We ran LDA on Ga3AlN2P2 (Cm) and found that its volume is 15.0 Å³/atom. When W2MoCo (Fm-3m) is calculated with EAM (force field), the volume is 15.0 Å³/atom. We ran PBE+U on Na2MgCoF6 (P4/mmm) and found that its volume is 12.7 Å³/atom. We ran r2SCAN on double perovskite Cs2AgSbBr6 (Fm-3m) and found that its volume is 35.4 Å³/atom. When Ga3InO6 (Cm) is calculated with PBEsol, the volume is 11.5 Å³/atom. When YTe (F-43m) is calculated with PBE, the volume is 40.4 Å³/atom. As measured, YTe (Fm-3m) has a volume of 28.30 Å³/atom (diffraction). We ran PBEsol on Pd2CoNi (P3m1) and found that its volume is 12.8 Å³/atom. We ran PBE on spinel CdIn2Se4 (Fd-3m) and found that its volume is 27.7 Å³/atom. We ran PET-OMAD-S (machine-learned potential) on Ga2AlSb3 (P3m1) ((0001) biaxial strain, ε = +1.6%) and found that its volume is 29.4 Å³/atom. When TaVO5 (P2/m) ((001) biaxial strain, ε = +1%) is calculated with PET-MAD-S 1.6 (machine-learned potential) (remark: doubtful: it relaxed to a cell whose proportions differ from the given one's by over 8%), the volume is 15.9 Å³/atom. Measurements on unstrained TaVO5 (Pnma) find a volume of 16.19 Å³/atom (diffraction). We ran GFN1-xTB (tight binding) on Cu7Zn (P2/m) (-2% uniaxial strain along [100]) and found that its volume is 14.5 Å³/atom. When Hf2TiO6 (Immm) is calculated with PBEsol, the volume is 10.1 Å³/atom. When YW6P4Cl4 (P-1) is calculated with PBE, the volume is 18.8 Å³/atom. When Zn4SeS3 (P-43m) is calculated with PBEsol, the volume is 20.0 Å³/atom. When GaInN2 (P-4m2) is calculated with r2SCAN, the volume is 13.4 Å³/atom. We ran PBE on CSi3 (R3m) and found that its volume is 14.8 Å³/atom. When MgCdSTe (P3m1) ((0001) biaxial strain, ε = +1%) is calculated with PBE, the volume is 30.0 Å³/atom. We ran LDA on Ta (Im-3m) and found that its volume is 17.2 Å³/atom. As measured, Ta (Im-3m) has a volume of 18.06 Å³/atom (diffraction). We ran r2SCAN on Y2InN3 (P-3m1) (under 10 GPa pressure) and found that its volume is 13.2 Å³/atom. We ran LDA on AgCuPdSn (F-43m) and found that its volume is 15.5 Å³/atom. When Mo2GaC MAX phase (P63/mmc) is calculated with PET-OMAD-S (machine-learned potential), the volume is 13.0 Å³/atom. When cubic RbCdF3 (Pm-3m) is calculated with SevenNet-0 (machine-learned potential), the volume is 18.3 Å³/atom. We ran PBE on ilmenite-type ZnSnO3 (R-3) and found that its volume is 11.9 Å³/atom. When Sr2TiRuO6 (P4/mmm) (uniaxial strain ∥ [100]: +1.5%) is calculated with PBE, the volume is 12.3 Å³/atom. When h-BN (P63/mmc) (uniaxial strain ∥ [0001]: -0.8%) is calculated with rev-vdW-DF2, the volume is 8.9 Å³/atom. Experiment gives unstrained BN (P63/mmc) a volume of 9.04 Å³/atom (diffraction). We ran MACE-MPA-0 (machine-learned potential) on InB3P4 (R3m) (under 3 GPa pressure) and found that its volume is 14.0 Å³/atom. We ran PBE on Sn2Si3Ge5 (R3m) and found that its volume is 25.1 Å³/atom. We ran r2SCAN on TiTa2Si6 (C222) (uniaxial strain ∥ [010]: -3%) and found that its volume is 14.0 Å³/atom. When InGa7As8 (P3m1) is calculated with PET-MAD-S 1.6+D3(BJ) (machine-learned potential), the volume is 23.2 Å³/atom. When WFeCo2P2 (Pmc21) is calculated with PBE, the volume is 11.6 Å³/atom. We ran PET-OMAD-S (machine-learned potential) on TaNb2C3 (Immm) ((001) biaxial strain, ε = +1%) and found that its volume is 11.1 Å³/atom. When ScAlO3 (P4/mbm) is calculated with PBEsol, the volume is 9.4 Å³/atom. Experiment gives ScAlO3 (Pnma) a volume of 9.30 Å³/atom (293 K, diffraction).